DFT (LDA) gives PbHgS2 (#12) a highest zone-center phonon frequency of the computed cell of 233.4 1/cm.
DFT-PBEsol predicts that Cs2PuBr3Cl3 (#1) has a volume per atom of 34.0 Å³ per atom.
DFT (LDA) predicts that ScNiBi (F-43m) (on the lattice of YNiBi) has a net spin moment of 0.00 μB/atom.
DFT-r2SCAN gives In3SbTe2 (#71) (external pressure of 0.5 GPa) a maximum distance from In to its first-shell neighbors of 3.129 Å and a (V − V_0)/V_0 of -0.977 %.
TASK predicts that antifluorite Mg2Si ((110) biaxial strain, ε_∥ = +3%, ε_⊥ = 0) has a theoretical E_g (direct) of 2.673 eV. In experiments on unstrained Mg2Si (Fm-3m), the smallest direct gap is 2.17 eV (roughly, at 77 K, by reflectivity).
DFT-r2SCAN predicts that SrCa2Au3 (#123) (in the SrCa2Zn3 lattice) has a bulk resistivity at room temperature of 17.4 micro-ohm cm.
mBJ+SOC predicts that NaLi2P (#160) has a theoretical E_g (direct) of 1.849 eV.
MACE-MPA-0 (machine-learned potential) gives Pd4GeSi (#123) an E_form of -0.55 eV atom⁻¹.
DFT-PBEsol gives SrLaAgSe3 (#63) a minimum optical phonon frequency ω_min at the Γ point (imaginary modes negative) of 37.45 1/cm.
PET-MAD-S 1.6 (machine-learned potential) predicts that CdMg3S2Te2 (#6) ((001) biaxial strain, ε_∥ = +1.5%, ε_⊥ = 0) has an E(ε) − E(0) of 3.950 meV per atom and an average in-plane stress (tensile positive) of 1.433 GPa.
DFT-PBEsol gives Ag4LiI5 (#166) a minimum optical phonon frequency ω_min at the Γ point (imaginary modes negative) of 24.64 1/cm.
PET-MAD-S 1.6+D3(BJ) (machine-learned potential) predicts that Na4Be4AsP3 (#44) has a v_t (polycrystal) of 4.643 km s⁻¹ and a θ_D from the mean sound velocity of 592.0 K.
vdW-DF-C09 predicts that BaFeSO (P21/m) has a net spin moment of 0.00 μB/atom.
PET-OMat-S (machine-learned potential) gives AlIn2GaS2Se4 (#1) a v_t (polycrystal) of 1.841 km s⁻¹ and a θ_D from the mean sound velocity of 200.8 K.
DFT-r2SCAN predicts that Ta2W4Ti (R-3m) has a minimum optical phonon frequency ω_min at the Γ point (imaginary modes negative) of 125.5 1/cm.
DFT-PBEsol predicts that WPtAu (#107) has a minimum optical phonon frequency ω_min at the Γ point (imaginary modes negative) of 87.91 1/cm, a phonon-limited in-plane resistivity ρ_ab at 300 K of 16.30 micro-ohm cm, a c-axis resistivity due to electron-phonon scattering at 300 K of 16.03 micro-ohm cm, an EPC constant λ of 0.462 and an electron mean free path at 300 K of 7.758 nm.
DFT (LDA) gives Al2In (Pmmn) an E_form of 0.13 eV atom⁻¹.
DFT-r2SCAN gives CdSbP (C2) a minimum optical phonon frequency ω_min at the Γ point (imaginary modes negative) of 49.19 1/cm, a κ_l,avg (300 K) of 2.637 W m⁻¹ K⁻¹ and a mean κ_lat of the monoisotopic crystal at T = 300 K of 2.655 W m⁻¹ K⁻¹.
PET-OMat-S+D3(BJ) (machine-learned potential) gives ZnIn3SbTe4 (#1) a compression modulus of 28 GPa.
DFT-r2SCAN gives TaMoIr2 (#119) (in the TaFeIr2 lattice) a theoretical bandgap of 0.00 eV.
DFT-r2SCAN predicts that D03 Fe3Ga (Fm-3m) (at 2 GPa) has a minimum optical phonon frequency ω_min at the Γ point (imaginary modes negative) of 186.0 1/cm.
DFT-PBEsol gives Cd3PbSeTe3 (#160) an E_form of -0.33 eV atom⁻¹.
PET-OMAD-S (machine-learned potential) predicts that LaPd2Al (#166) has an E_form of -0.83 eV atom⁻¹.
rev-vdW-DF2 predicts that CdI2-type PtO2 has a theoretical E_g (direct) of 1.843 eV.